At the MACE-MPA-0 (machine-learned potential) level, rock salt HfN (Fm-3m) shows a G_Hill of 128.6 GPa, a Hill-averaged Young's modulus of 335.0 GPa, an elastic modulus C11 of 505.7 GPa, an elastic modulus C12 of 172.2 GPa, an elastic modulus C44 of 107.9 GPa and a ν (Hill average) of 0.303. As measured, it has a shear modulus of 202 GPa (cubic), a Young's modulus of 420 GPa (ceramic, 298 K, 5% porosity), a C11 of 679 GPa (295 K, neutron scattering), a C12 of 119 GPa (295 K, neutron scattering), a C44 of 150 GPa (rock salt) and a Poisson's ratio of 0.25 (cubic).
According to PET-OMat-S (machine-learned potential), RhCuAl2 (Fm-3m) has a G_Hill of 51.01 GPa, a Hill-averaged Young's modulus of 137.6 GPa, an elastic modulus C11 of 178.8 GPa, an elastic modulus C12 of 138.0 GPa, an elastic modulus C44 of 92.58 GPa and a ν (Hill average) of 0.349.
At the MACE-MPA-0 (machine-learned potential) level, Pb2MnS3 (C2/m) shows a G_Hill of 18.28 GPa, a Hill-averaged Young's modulus of 49.70 GPa, a ν (Hill average) of 0.359, an isotropic aggregate VP of 3.540 km s⁻¹, a transverse wave speed cT in a polycrystalline solid of 1.659 km s⁻¹ and a θD^el of 193.9 K.
At the DFT-PBEsol level, LaGa2N3 (P-3m1) shows a G_Hill of 37.70 GPa, a Hill-averaged Young's modulus of 104.9 GPa, an elastic modulus C11 of 223.6 GPa, an elastic modulus C12 of 127.9 GPa, an elastic modulus C13 of 106.1 GPa and an elastic modulus C33 of 344.1 GPa.
At the PET-OMAD-S (machine-learned potential) level, SnSi4C5 (P3m1) shows a G_Hill of 140.8 GPa, a Hill-averaged Young's modulus of 339.5 GPa, an elastic modulus C11 of 398.2 GPa, an elastic modulus C12 of 102.0 GPa, an elastic modulus C13 of 65.80 GPa and an elastic modulus C33 of 466.5 GPa.
At the DFT (LDA) level, In2AlGaSb3As (Amm2) shows a G_Hill of 27.83 GPa, a Hill-averaged Young's modulus of 71.13 GPa, a ν (Hill average) of 0.278, an empirical Vickers hardness estimate of 4.202 GPa, an isotropic aggregate VP of 4.076 km s⁻¹ and a transverse wave speed cT in a polycrystalline solid of 2.261 km s⁻¹.
At the SevenNet-0 (machine-learned potential) level, Sb2Si2O7 (Fd-3m) shows a G_Hill of 73.58 GPa, a Hill-averaged Young's modulus of 199.7 GPa, an elastic modulus C11 of 339.3 GPa, an elastic modulus C12 of 179.7 GPa, an elastic modulus C44 of 69.69 GPa and a ν (Hill average) of 0.357.
At the PET-MAD-S 1.6 (machine-learned potential) level, MgZnSe2 (P6_3mc) shows a G_Hill of 22.27 GPa, a Hill-averaged Young's modulus of 58.58 GPa, an elastic modulus C11 of 84.75 GPa, an elastic modulus C12 of 39.53 GPa, an elastic modulus C13 of 32.22 GPa and an elastic modulus C33 of 98.62 GPa.